Calculated properties

We ran r2SCAN meta-GGA on Ag2GeS3 (Cmc21) (+0.8% biaxial strain in the (100) plane) and found that its reciprocal of the direction-averaged inverse hole effective mass is 1.070 m₀, its E_strained − E_unstrained is 0.598 meV per atom and its mean in-plane normal stress in the tension-positive convention is 0.600 GPa. We ran r2SCAN meta-GGA on trigonal CuTiB (P-3m1, #164) and found that its mean atomic volume is 11.6 Å³/atom. As measured, CdSe (P63mc) has a hole mass of 0.6 m_e. We ran r2SCAN meta-GGA on zinc-blende cadmium(II) selenide and found that its reciprocal of the direction-averaged inverse hole effective mass is 0.228 m₀. When tetragonal ZrPb2O2Se2 (I4/mmm, #139) is calculated with HSE06 hybrid DFT, the stiffness matrix element C33 is 102.2 GPa, the stiffness matrix element C44 is 29.79 GPa, the Poisson's ratio (Hill) is 0.257, the longitudinal wave speed c_L in a polycrystal is 4.306 km/s, the polycrystalline shear wave velocity is 2.462 km/s and the Debye temperature Θ_D from the average sound velocity is 298.0 K. When tetragonal Ga2Ru4MnMg (P4/mmm, #123) (ordering with P4/mmm symmetry, 33% of pairs unlike) is calculated with PET-OMat-S (machine-learned potential), the total energy with respect to the P4/mmm configuration with 100% unlike-atom pairs is 39.53 meV per atom. We ran r2SCAN meta-GGA on tetragonal Cu2PtMn (P4/mmm, #123) (at a pressure of 10 GPa) and found that its DOS within ~0.2 eV of E_F is 0.205 states/eV per atom, its mean Fermi speed is 7.590 10⁵ m/s, its spin polarisation near the Fermi level is -11.56 % and its maximum site-projected spin moment is 4.094 μ_B. We ran HSE06 hybrid DFT on orthorhombic GaInPAs (Pmm2, #25) (biaxial ε_∥ = -0.8%, (001) plane) and found that its mean atomic volume is 24.0 Å³/atom. As measured, N2 (Pa-3) has an optical gap of 8.5 eV (film, 6 K, VUV absorption). We ran r2SCAN meta-GGA on alpha-nitrogen (N) and found that its theoretical energy band gap is 8.11 eV. We ran HISS on tetragonal Ni3Rh2Fe3Mn2 (P4/mmm, #123) and found that its theoretical energy band gap is 0.00 eV. We ran r2SCAN meta-GGA on trigonal IrRbAsO6 (P312, #149) and found that its DOS within ~0.2 eV of E_F is 0.275 states/eV per atom, its spin polarisation near the Fermi level is 72.90 % and its maximum site-projected spin moment is 1.425 μ_B. When orthorhombic MnCd2PN4 (Amm2, #38) (fixed Zn2MnPN4 cell) is calculated with DFT (PBEsol), the K_0 is 308 GPa. We ran MACE-MPA-0 (machine-learned potential) on cubic Al2Lu6O (Fm-3m, #225) and found that its K_0 is 72 GPa. When trigonal TlScS2O8 (P-3m1, #164) is calculated with MS0 (remark: doubtful), the effective mass of electrons is 1.15 m₀. When triclinic MnGe2F6 (P-1, #2) is calculated with HSE06 hybrid DFT, the maximum site-projected spin moment is 4.656 μ_B. When monoclinic AsSb5 (Cm, #8) (biaxial ε_∥ = -1.6%, (001) plane) is calculated with HSE06+D3(BJ) (remark: doubtful), the theoretical E_g^dir is 0.305 eV. When trigonal AlMn8Ti3 (P3m1, #156) is calculated with MACE-MPA-0 (machine-learned potential), the mean atomic volume is 12.5 Å³/atom.